Computed values

At the PBEsol+SOC level, CuF3 [C2/m] shows a highest spin moment of any atom of 1.044 μ_B and a largest magnitude of the atomic orbital moment μL of 0.088 μ_B.
At the revTPSS level, Cs2KMoF6 [Fm-3m] shows a highest spin moment of any atom of 2.588 μ_B.
According to HISS, orthorhombic ScGdO3 (uniaxial strain ε = -3% along [001]) has a highest spin moment of any atom of 6.921 μ_B, a strain energy of 8.352 meV atom⁻¹ and an axial stress under uniaxial loading (tensile positive) of -6.960 GPa.
According to M08-SO, Pb2CoI6 [C2/m, no. 12] has a highest spin moment of any atom of 2.677 μ_B.
At the HSEsol level, BiIrBa2O6 [P-1, no. 2] shows a highest spin moment of any atom of 1.023 μ_B.
According to HISS, Cr4MnCaSe8 [F-43m, no. 216] (+1% [111] uniaxial strain, lateral dimensions fixed) has a highest spin moment of any atom of 4.620 μ_B, a strain energy of 0.778 meV atom⁻¹ and an axial stress under uniaxial loading (tensile positive) of 1.083 GPa.
Experiment gives Bi2Mn2Ba (ThCr2Si2-type, I4/mmm) at ambient pressure an ordered moment of 3.83 μB (single crystal, for Mn, 4 K, single-crystal neutron diffraction). At the r2SCAN+rVV10 level, Bi2Mn2Ba [I4/mmm, no. 139] (P = 0.5 GPa) shows a highest spin moment of any atom of 4.340 μ_B.
In the lab, unstrained CoCaOS (P63mc) shows an ordered moment of 2.72 μB (for Co, 8 K, neutron powder diffraction). At the PBEsol+U level, CoCaOS [Cmc21, no. 36] (under +4.5% shear between [010] and [100]) shows a highest spin moment of any atom of 2.454 μ_B.